Calculated properties

Within r2SCAN, a Si-for-Sb substitution (site 2 of 4) in AlGa₅As₂Sb₄ in Pm (25% Si-doped) is found to have a cell length a of 7.228 Å, a unit-cell edge length b of 4.144 Å, a unit-cell edge length c of 10.24 Å, an avg. dopant–NN distance (4 neighbors) of 2.430 Å and a lattice volume change on a per-atom basis of -4.672 %.
In the lab, BaSi2 (P4332) shows a = 6.715 Å (SrSi2 type). BaSi2 in P4332 was studied in PBEsol, where its cell length a equals 6.659 Å.
Ag₂GeTe₃ in Cc was studied in r2SCAN, where its cell length a equals 7.622 Å, its unit-cell edge length b equals 13.55 Å and its unit-cell edge length c equals 7.629 Å.
Within r2SCAN, a Ni-for-Co substitution in CuPdPtCo in P4mm (1 of 8 replaced) is found to have a cell length a of 2.723 Å, a unit-cell edge length c of 7.171 Å, an avg. dopant–NN distance (12 neighbors) of 2.655 Å and a lattice volume change on a per-atom basis of -0.047 %.
Within r2SCAN, a Hf-for-Nb substitution in C15 Co₂Nb in Fd3̄m (1 of 8 replaced) (remark: doubtful: the cells may be in different spin or electronic states, so their differences needn't come from the stated change) is found to have a cell length a of 6.785 Å, an avg. dopant–NN distance (16 neighbors) of 2.861 Å and a lattice volume change on a per-atom basis of 5.267 %.
Within r2SCAN, a Mo-for-Ta substitution (site 3 of 3) in TaVC₂ in P3 (1 of 9 replaced) is found to have a cell length a of 5.169 Å, a unit-cell edge length c of 5.797 Å, an avg. dopant–NN distance (6 neighbors) of 2.200 Å and a lattice volume change on a per-atom basis of -0.630 %.
Within r2SCAN, a Zr-for-Ti substitution (7-fold site) in Ti₅Se₄ in I4/m (1 of 15 replaced) is found to have a cell length a of 9.735 Å, a unit-cell edge length c of 3.517 Å, an avg. dopant–NN distance (7 neighbors) of 2.748 Å and a lattice volume change on a per-atom basis of 1.712 %.
CuAu₂Sr in R3̄m was studied in r2SCAN, where its cell length a equals 4.453 Å and its unit-cell edge length c equals 15.84 Å.
A Sc-for-Ti substitution in TiZr₂Si₂ in P4/mbm (1 of 6 replaced) was studied in r2SCAN, where its cell length a equals 6.902 Å, its unit-cell edge length c equals 3.750 Å, its avg. dopant–NN distance (4 neighbors) equals 2.763 Å and its lattice volume change on a per-atom basis equals 1.020 %.
Experiment gives AuCl (I41/amd) a = 6.743, c = 8.694 Å (tetragonal). Within r2SCAN, aurous chloride in I4₁/amd is found to have a cell length a of 6.910 Å and a unit-cell edge length c of 8.624 Å.
Within r2SCAN, a P-for-Sb substitution (site 1 of 2) in RbFrSb₃ in Fmmm (1 of 18 replaced) is found to have a cell length a of 9.515 Å, a unit-cell edge length b of 11.20 Å, a unit-cell edge length c of 17.80 Å, an avg. dopant–NN distance (2 neighbors) of 2.486 Å and a lattice volume change on a per-atom basis of -1.674 %.
In the lab, MgBi2O6 (P42/mnm) shows a = 4.826, c = 9.719 Å (trirutile, X-ray diffraction). Within r2SCAN, MgBi2O6 in P42/mnm is found to have a cell length a of 4.843 Å and a unit-cell edge length c of 9.760 Å.
When SnCs2Cl2I2 (I4/mmm) is measured, a = 5.59, c = 18.898 Å. SnCs₂Cl₂I₂ in I4/mmm was studied in r2SCAN, where its cell length a equals 5.610 Å and its unit-cell edge length c equals 19.11 Å.
Experimentally, LiO3 (Imm2) has a = 3.053, b = 4.931, c = 5.197 Å (diffraction, on the paper's own axes). LiO3 in Imm2 was studied in r2SCAN, where its cell length a equals 2.727 Å, its unit-cell edge length b equals 4.978 Å, its unit-cell edge length c equals 5.489 Å, its density equals 2.449 g/cm^3, its mean NN distance equals 1.531 Å and its min. internuclear distance equals 1.339 Å.
Within r2SCAN, AlGa₃P₂Sb₂ in C2 is found to have a cell length a of 12.88 Å, a unit-cell edge length b of 5.809 Å and a unit-cell edge length c of 5.807 Å.
Mo₂Ta in P3̄m1 was studied in r2SCAN, where its cell length a equals 4.517 Å and its unit-cell edge length c equals 5.538 Å.